Simulation summary

1. Sm₄GaSbS₉ (No. 41): HSE lattice constant a 13.662 Å, lattice constant b 14.050 Å, lattice constant c 14.349 Å; vs lab value: a = 13.64, b = 13.983, c = 14.166 Å (293 K, diffraction, on the paper's own axes)
2. ThMn12-type titanium beryllide: optB88-vdW bulk modulus 127 GPa; vs lab value: bulk modulus = 123 GPa
3. β-HfB₂O₅: r2SCANh calculated least direct gap 6.11 eV
4. AlB2-type chromium diboride (No. 191): r²SCAN lattice constant a 2.964 Å, lattice constant c 3.082 Å; vs lab value: a = 2.969 Å (hexagonal)
5. cubic strontium titanate (No. 221): HSE06+D3 isotropic shear modulus 134 GPa, isotropic Young's modulus 329 GPa, isotropic Poisson's ratio 0.232, elastic constant C11 388 GPa, elastic constant C12 114 GPa, elastic constant C13 114 GPa; vs lab value: shear modulus = 116.78 GPa (perovskite, cubic, 298 K, Hill average of single-crystal constants, ultrasonic pulse), Young's modulus = 267 GPa, Poisson's ratio = 0.226 (perovskite, cubic, 298 K, Hill average of single-crystal constants, ultrasonic pulse), C11 = 318.1 GPa (cubic, single crystal), C12 = 103 GPa (cubic perovskite)
6. CePt (No. 63): vdW-DF-cx magnetic moment 0.3 μB per atom
7. Bi₂I₄O₁₃ (No. 19): B3LYP lattice constant a 6.024 Å, lattice constant b 12.613 Å, lattice constant c 17.163 Å; vs lab value: a = 5.683, b = 12.394, c = 16.849 Å (163 K, diffraction, on the paper's own axes)
8. cubic barium stannate (No. 221): r2SCAN+D3 lattice constant a 4.119 Å; vs lab value: a = 4.123 Å (powder X-ray diffraction)